First-principles data

Calculations on rhombohedral LaOF in R-3m with DFT (PBE) yield a calculated Eg (direct) of 4.363 eV. Calculations on Cu2La2BaO6 in I4/mmm with DFT (PBEsol) yield a volume per atom of 13.8 Å³/atom. Calculations on FeBi2ScO6 in R3 with DFT (PBEsol) yield a maximum site-projected spin moment of 3.942 μB. With DFT (PBE), we obtain for a 2D sheet of Bi3AsSe6 (+1.2% uniaxial strain along a shortest lattice vector) an electron effective mass m* of 0.12 m_0. Calculations on GaAuS2 in C2/m with DFT (PBE) yield a lattice parameter a of 6.401 Å, a b lattice parameter of 3.628 Å, a c-axis lattice parameter of 7.091 Å, a mass per unit volume of 7.445 g/cm³, a ⟨dNN⟩ of 2.513 Å and a conventional unit cell angle β of 116.4 degrees. Calculations on BaSnZr2O6 in Cmcm with MACE-MPA-0 (machine-learned potential) yield a minimum optical phonon frequency ω_min at the Γ point (imaginary modes negative) of -67.83 cm-1. Calculations on beta-PbO in Pbcm (started as Pbcm) with optB88-vdW yield a volume per atom of 20.0 Å³/atom. Experiment gives PbO (Pbcm) a volume of 19.22 Å³/atom (diffraction). Calculations on NiCo3Si4 in R3 (+1.5% biaxial strain in the (0001) plane) with DFT (PBEsol) yield a lattice parameter a of 6.309 Å, a c-axis lattice parameter of 7.565 Å, a mass per unit volume of 6.645 g/cm³, a ⟨dNN⟩ of 2.320 Å, a shortest Si–neighbor distance in the first coordination shell of 2.320 Å and a first-shell Si bond distance (max.) of 2.774 Å. With DFT (PBE), we obtain for GaIn2Sb2As in Cm a bulk modulus of 43 GPa. Calculations on MoW4C5 in Cm (-1% uniaxial strain along [010]) with DFT (PBEsol) yield a volume per atom of 10.2 Å³/atom. Calculations on PdRu2Si3 in P4mm with SevenNet-l3i5 (machine-learned potential) (remark: without LO-TO splitting) yield a highest optical phonon frequency at Γ of 607 cm-1. With optB86b-vdW, we obtain for Ni6PtCoSi8 in Pm (at 10 GPa) an electronic DOS in a window of about ±0.4 eV centered on the Fermi energy of 0.259 states/eV per atom. With DFT (PBEsol), we obtain for CuAl in P4/mmm (+0.75% biaxial strain in the (001) plane) an out-of-plane strain ε⊥ for the (001) orientation of -0.889 %. Calculations on AlGaIn2O6 in P-6m2 with DFT-LDA yield a formation energy from the elements of -2.32 eV per atom. With PBE0@PBE, we obtain for WSeTe in P63mc a calculated Eg (direct) of 2.476 eV. Calculations on TiN (+2% biaxial strain in the (110) plane) with DFT (PBE) yield an electronic DOS in a window of about ±0.2 eV centered on the Fermi energy of 0.445 states/eV per atom, a ⟨vF⟩ of 6.704 10⁵ m/s, an elastic strain energy of 13.00 meV atom⁻¹ and an average in-plane normal stress (+ tensile, − compressive) of 10.66 GPa. Calculations on CuFe5Se6 in P-3m1 (-3% uniaxial strain along [11-20]) with DFT (PBEsol) (remark: doubtful) yield a spin polarization P close to the Fermi level of -28.86 % and a maximum site-projected spin moment of 1.929 μB. With DFT (PBEsol), we obtain for Rb3Sb2Cl9 in P321 (on the lattice of Cs3Sb2Cl9) a minimum optical phonon frequency ω_min at the Γ point (imaginary modes negative) of -29.82 cm-1, a direction-averaged optical dielectric constant of 3.519, a static refractive index n(0) averaged over directions of 1.876 and a linear birefringence (e-ray index minus o-ray index) of -0.011. With DFT (PBEsol), we obtain for VRbO2 in P4/mmm an electronic DOS in a window of about ±0.2 eV centered on the Fermi energy of 0.978 states/eV per atom, a ⟨vF⟩ of 1.539 10⁵ m/s, a spin polarization P close to the Fermi level of 99.95 % and a maximum site-projected spin moment of 2.252 μB. With DFT (PBEsol), we obtain for orthorhombic tridymite (SiO2) in C222_1 (remark: doubtful) a directionally averaged hole effective mass (harmonic mean) of 2.381 m_0. Calculations on Si3CGe2 in P3m1 (at 2 GPa) with DFT (PBEsol) yield a lattice parameter a of 3.613 Å, a c-axis lattice parameter of 9.074 Å, a mass per unit volume of 3.909 g/cm³, a ⟨dNN⟩ of 2.140 Å, a shortest Ge–neighbor distance in the first coordination shell of 2.296 Å and a first-shell Ge bond distance (max.) of 2.371 Å. Calculations on TiWCo4 in Pmma with DFT (PBEsol) yield a volume per atom of 11.7 Å³/atom. Calculations on InCu4Fe3 in Pmmm with DFT (PBEsol) yield a magnetic moment of 0.88 Bohr magnetons per atom. Calculations on Pd4ZrTe5Se5 in P3m1 with DFT-LDA yield an electronic DOS in a window of about ±0.4 eV centered on the Fermi energy of 0.440 states/eV per atom. With DFT (PBEsol), we obtain for Mn2PdSSe2 in P3m1 (on the lattice of Mn2NiSSe2) an electronic DOS in a window of about ±0.2 eV centered on the Fermi energy of 0.465 states/eV per atom, a spin polarization P close to the Fermi level of 13.49 % and a maximum site-projected spin moment of 3.571 μB. Calculations on Ga5PAs4 in R3m (-1% biaxial strain in the (0001) plane) with r²SCAN+D3(BJ) yield an electron effective mass m* of 0.06 m_0. Calculations on AlScN2 in Pna2_1 with DFT (PBE) yield a volume per atom of 12.4 Å³/atom. With MACE-MPA-0 (machine-learned potential), we obtain for TaTiPb2O6 in I4/m a volume per atom of 13.2 Å³/atom. Calculations on zinc-blende InP in F-43m (+2.4% biaxial strain in the (001) plane, other dimensions held) with Vashishta (force field) (remark: without LO-TO splitting) yield a highest optical phonon frequency at Γ of 285 cm-1. Measurements on unstrained InP (zincblende, F-43m) find a highest zone-centre phonon of 308.2 cm⁻¹ (4.2 K, quoted from earlier work). With DFT-LDA, we obtain for SrCa2F6 in I4/mmm (+2% biaxial strain in the (001) plane, other dimensions held) an electron effective mass m* of 0.55 m_0. Calculations on KMgYN2 in P-4m2 with HSE06@PBE yield a calculated Eg (direct) of 2.613 eV. With TASK, we obtain for GeSc2Se2Te2 in I-4m2 (-2.4% biaxial strain in the (001) plane) a directionally averaged hole effective mass (harmonic mean) of 0.150 m_0.